Computed values

Formula & Space group & Case & Functional & Remark & Result & measured \\
\hline
antimony sulfide (Sb2S3) & No. 12 & - & PBE+D3(BJ) & - & calculated band gap 0.78 eV & Sb2S3 (orthorhombic stibnite, Pnma): band gap = 1.7 eV (single crystal, optical absorption) \\
Ba2ScNbS6 & No. 225 & - & GGA-PBE & - & formation energy from the elements -1.81 eV atom⁻¹ & - \\
gadolinium scandate (GdScO3) & No. 156 & - & rSCAN & doubtful: it includes the strain energy of another functional's geometry & formation energy from the elements -3.72 eV atom⁻¹ & - \\
Mo4S7Se & P3m1 & -1.5% biaxial strain in the (0001) plane, other dimensions held & LDA & - & harmonic average of the effective mass of holes over crystal directions 1.002 m_e & - \\
Ag3Cu3Sn2 & Pm & - & PET-OMAD-S (machine-learned potential) & - & G_VRH 32.64 GPa; polycrystalline Young's modulus (Hill) 88.59 GPa & - \\
Fe3Co2 & P4/mmm & - & GGA-PBE & - & atomic volume 11.5 Å³ per atom & - \\
SnTiS2Se2 & No. 156 & +1% biaxial strain in the (0001) plane & GW (G₀W₀@PBE) & - & calculated lowest direct band-gap energy E_dir 1.272 eV & - \\
AgNiSb & Pna21 & - & GGA-PBE & - & largest single-site spin moment (m_max) 0.000 μB & - \\
BaSrHf2O6 & No. 44 & - & GGA-PBEsol & - & atomic volume 13.9 Å³ per atom & - \\
K4Cl3Br & No. 166 & +1% biaxial strain in the (0001) plane & RPBE+D3 & - & conduction-band effective mass 0.44 m_e & - \\
aluminum antimonide (AlSb) & No. 59 & -0.8% biaxial strain in the (100) plane & GGA-PBE & - & density of states N(E) averaged over approximately EF ± 0.2 eV 0.490 states/eV per atom; average band velocity magnitude at EF 7.205 10⁵ m/s; elastic strain energy 0.842 meV/atom; average in-plane stress (tensile positive) -0.779 GPa & - \\
HfTaTi2Si4 & No. 47 & - & r²SCAN & - & density of states N(E) averaged over approximately EF ± 0.2 eV 0.522 states/eV per atom & - \\
MoSSe & - & sheet, +2% biaxial strain in its plane & GFN1-xTB (tight binding) & - & softest optical mode frequency at q = 0 (negative if unstable) 169.1 1/cm & - \\
MoReS4 & No. 187 & - & LDA & doubtful: it includes the strain energy of another functional's geometry & formation energy from the elements -0.76 eV atom⁻¹ & - \\
Bi2FeAlO6 & No. 146 & - & MACE-MPA-0 (machine-learned potential) & not the ground state & bulk modulus K 105 GPa & - \\
zinc-blende aluminium phosphide & No. 216 & - & GGA-PBE & - & bulk modulus K 83 GPa & bulk modulus = 95 GPa \\
cubic aluminum nitride & No. 216 & - & AM05 & - & calculated lowest direct band-gap energy E_dir 4.228 eV & AlN (F-43m): smallest direct gap = 5.93 eV (film, spectroscopic ellipsometry) \\
CaMg4Ta & No. 187 & - & GGA-PBEsol & - & density of states N(E) averaged over approximately EF ± 0.4 eV 0.843 states/eV per atom & - \\
La2VMoN4 & No. 187 & - & GGA-PBE & - & atomic volume 12.5 Å³ per atom & - \\
L12 CrPt3 & - & - & GGA-PBEsol & - & atomic volume 14.4 Å³ per atom & volume = 14.52 Å³/atom (diffraction) \\
Sr2HfSnO6 & I4/m & - & GGA-PBEsol & - & crystallographic density Dx 7.072 g/cm3; average nearest-neighbor distance 2.164 Å; lattice parameter a 5.698 Å; length of lattice vector c 8.221 Å; average distance from the Sn site to its 6 nearest neighbors 2.059 Å & - \\
Zr3N & No. 167 & - & PBE+rVV10L & - & DOS at EF 0.822 states/eV per atom & - \\
Ta2Nb2CN3 & I4/mmm & at 10 GPa & MACE-MPA-0 (machine-learned potential) & - & atomic volume 10.7 Å³ per atom & - \\
WN2 & P63/mmc & - & MACE-MPA-0 (machine-learned potential) & - & atomic volume 9.2 Å³ per atom & WN2 (R-3m): volume = 13.18 Å³/atom (diffraction) \\